Simulation summary

Formula & Space group & Case & Method & Remark & Result & lab value \\
\hline
3R-moly disulfide & - & - & GFN1-xTB (tight binding) & doubtful: it relaxed to a cell whose proportions differ from the given one's by over 8% & volume 17.8 Å³ per atom & volume = 17.61 Å³/atom (diffraction) \\
orthorhombic ordered Ga$_{0.5}$Al$_{0.5}$P$_{0.5}$Sb$_{0.5}$ & Pmm2 & - & PET-OMat-S (machine-learned potential) & without LO-TO splitting & highest zone-center phonon 381 cm⁻¹ & - \\
orthorhombic AlB$_{5}$P$_{6}$ & Amm2 & - & PBE+D3(BJ) & - & density 2.243 g/cm³; mean distance to the nearest neighbour 1.883 Å; lattice constant a 6.881 Å; lattice constant b 3.284 Å; lattice constant c 17.48 Å; mean distance from the P site to its first shell of neighbours 1.880 Å & - \\
rhombohedral ScInB$_{2}$O$_{6}$ & R-3 & uniaxial [1-100] strain of -1.2% & PBEsol & - & theoretical smallest direct gap 4.395 eV & - \\
Ag2PtF6 & P-3m1 & - & RPBE & doubtful: it includes the strain energy of another functional's geometry & formation energy -1.21 eV per atom & - \\
monoclinic ordered Sn$_{0.5}$Ge$_{2}$Si$_{0.5}$N$_{4}$ & C2/m & biaxially strained by +2.4% in the (010) plane, cell otherwise fixed & HSE06@PBE & - & theoretical band gap 1.71 eV & - \\
A15 Mo$_{3}$Ge & - & - & PBEsol & - & volume 14.9 Å³ per atom & - \\
PtCdSi & F-43m & - & r2SCAN & - & lattice constant a 6.095 Å; density 9.844 g/cm³; mean distance to the nearest neighbour 2.639 Å & - \\